| crystal | space group | system | functional | volume [Å³ per atom] | lab value |
|---|---|---|---|---|---|
| high-pressure clinoenstatite (MgSiO3) | - | biaxial ε∥ = -2.25%, (001) plane | MS1 | 9.9 | unstrained MgSiO3 (Pbca): volume = 10.42 Å³/atom (diffraction) |
| In2AlAs2Bi | #44 | - | BEEF-vdW | 31.3 | - |
| SrO2 | #63 | under uniaxial strain of -2% in the [100] direction | GAM | 17.9 | unstrained SrO2 (I4/mmm): volume = 13.76 Å³/atom (diffraction) |
| AlSbSiSe | P3m1 | - | SCAN+rVV10 | 27.1 | - |
| CaNi3Al2 | P6/mmm | - | PBEsol | 14.7 | - |
| SnSe2O6 | #14 | - | PBEsol+D3(BJ) | 14.5 | - |
| NbTaN | #129 | - | HSE06 | 13.0 | - |
| MgCaSrS3 | #15 | - | WC | 22.3 | - |
| L10 PtFe | - | - | r2SCAN | 13.9 | volume = 13.70 Å³/atom (diffraction) |
| CaTaIr2Al | I-4m2 | - | HSE12s | 19.1 | - |
| AlGaN2 | #26 | biaxial ε∥ = -1%, (001) plane | r2SCAN | 10.7 | - |
| TlAgGeF6 | #149 | - | HSE06 | 19.0 | - |